CaRuO$_3$ (calcium ruthenium trioxide) (I4/mcm) was studied in MACE-MPA-0 (machine-learned potential), where its volume equals 11.8 Å³/atom. Measurements on CaRuO3 (Pnma) find a volume of 11.29 Å³/atom (diffraction).
KScSn$_2$O$_6$ (Amm2) was studied in r2SCAN, where its volume equals 13.3 Å³/atom.
Within PBEsol, MoWAl$_2$N$_4$ (P3m1) (+0.75% uniaxial strain along [0001]) is found to have a mean transverse strain of -0.232 %.
Li$_3$SI (R3) was studied in WC, where its hole mass (harmonic mean over directions) equals 0.748 m_e.
Within PET-OMAD-S (machine-learned potential), Bi$_2$Sb$_2$P$_3$Br$_3$ (Cm) is found to have a volume of 28.9 Å³/atom.
GaAs (gallium arsenide) was studied in PET-OMat-S (machine-learned potential), where its bulk modulus equals 59 GPa. In experiments on it, the bulk modulus is 76.9 GPa.
LaAl$_2$GaO$_6$ (R3) was studied in GW (G0W0@PBEsol), where its calculated band gap equals 5.90 eV.
Within PET-OMat-S (machine-learned potential), AlVN$_2$H (P-6m2) is found to have a bulk modulus of 189 GPa.